Computed values

BaFeO3 [Pm-3m] by HSEsol -> magnetic moment per atom 0.80 μB per atom [expt.: saturation moment per atom = 0.7 μB (cubic perovskite, powder, in a saturating field, magnetisation)]
Ba-Sn compound BaSn [Cmcm, No. 63] by DFT-PBE -> E_form -0.70 eV per atom
ordered Sn₀.₂Si₀.₈C [R3m, No. 160], neutral silicon vacancy (site 2 of 4), 40-atom cell by DFT-PBEsol (remark: doubtful) -> net spin magnetic moment per cell 0.241 μ_B, maximum site-projected spin moment 0.101 μ_B
1T-PtSe2 [P-3m1], sheet, 4 layers by r2SCAN+SOC (remark: doubtful) -> electron work function 4.81 eV
4H-SnSe₂ by DFT-PBE -> theoretical E_g^dir 0.529 eV [expt.: SnSe2 (P-3m1): smallest direct gap = 1.62 eV (optical measurement)]
half-Heusler ZrCoSb [F-43m], (110) surface, 6.5 Å film by DFT-PBE -> E_surf 1.70 J/m²
wurtzite GaN [P63mc] by HSE06+D4 -> theoretical energy gap 3.20 eV [expt.: band gap = 3.39 eV (wurtzite, 298 K)]
scandium cobalt silicide (ScCoSi) [Pnma, No. 62], (010) slab, 5.9 Å film by DFT (LDA) -> theoretical energy gap 0.00 eV
C15 Ru₂La, ruthenium-site copper, 1 in 16 by BLYP (remark: doubtful: it includes the strain energy of another functional's geometry) -> substitution energy E_sub -0.42 eV
titanium niobium nitride (Ti₂NbN₃) [Immm, No. 71] by DFT-PBE -> lattice constant a 3.041 angstrom, unit cell dimension b 4.311 angstrom, cell parameter along the c axis 9.161 angstrom, density 6.378 g/cm3, mean nearest-neighbour (NN) spacing 2.128 angstrom, shortest interatomic distance 2.117 angstrom
cubic AlAs by DFT-PBE -> volume per atom 23.6 Å3/atom [expt.: volume = 22.67 Å³/atom (diffraction)]
Ga3P3H2 [R3m] by PBE+D3(BJ) -> E_form -0.21 eV per atom
rubidium palladium selenide (Rb₂Pd₃Se₄) [Fddd, No. 70], (010) slab, 8.3 Å film by DFT-r2SCAN -> mean nearest-neighbour (NN) spacing 2.659 angstrom, film thickness measured between the outermost atomic centers 6.982 angstrom, shortest interatomic distance 2.372 angstrom
Hf3ZrO8 [I-42m], neutral Hf vacancy (site 2 of 2), 24-atom cell by DFT-PBEsol -> theoretical width of the largest electronic gap close to E_F 3.388 eV, theoretical gap between the highest occupied and lowest unoccupied levels 0.000 eV
β-Nb₂N, neutral oxygen interstitial, 27-atom cell, N-rich by MACE-MPA-0 (machine-learned potential) -> E_form -1.97 eV
ordered In₀.₅Ga₀.₅N [Pmc2₁, No. 26], (010) slab, 17.5 Å film by DFT-PBEsol -> theoretical E_g^dir 0.485 eV [expt.: In0.5Ga0.5N (alloy, wurtzite, P63mc): band gap = 1.75 eV (film, 295 K, optical absorption)]
TiNbSi4 [Amm2] by DFT-r2SCAN -> E_form -0.48 eV per atom
2-MnP₄ by DFT-PBE (remark: doubtful: it includes the strain energy of another functional's geometry) -> E_form -0.37 eV per atom
ordered TaAs₀.₅P₀.₅ [Imm2, No. 44] by DFT-PBE -> bulk modulus B_0 190 GPa
Co-Cu-Al compound CoCuAl [F4̄3m, No. 216], (110) slab, 7.8 Å film by DFT-PBE -> E_surf 0.92 J/m²
ZrSn2S6 [C2/m], sheet, 1 layer by MACE-MPA-0+D3(BJ) (machine-learned potential) -> cleavage energy E_cl 0.42 J/m²
ordered Mg₀.₆Zn₀.₄O [C2/m, No. 12] by DFT-PBEsol -> electron band mass 0.29 m0
BiSb₃SeTe₅ [Cm, No. 8], neutral antisite tellurium on the antimony sublattice (site 2 of 3), 30-atom cell, from the pure elements by r2SCAN+D3(BJ) (remark: doubtful: it includes the strain energy of another functional's geometry) -> E_form 1.04 eV
sillimanite (Al₂SiO₅), aluminum-site zinc (6-fold site), 1 in 8 by DFT-r2SCAN -> lattice constant a 7.752 angstrom, unit cell dimension b 5.802 angstrom, cell parameter along the c axis 7.534 angstrom, average distance from the dopant site to its 6 nearest neighbors 2.028 angstrom, lattice volume change on a per-atom basis 2.160 %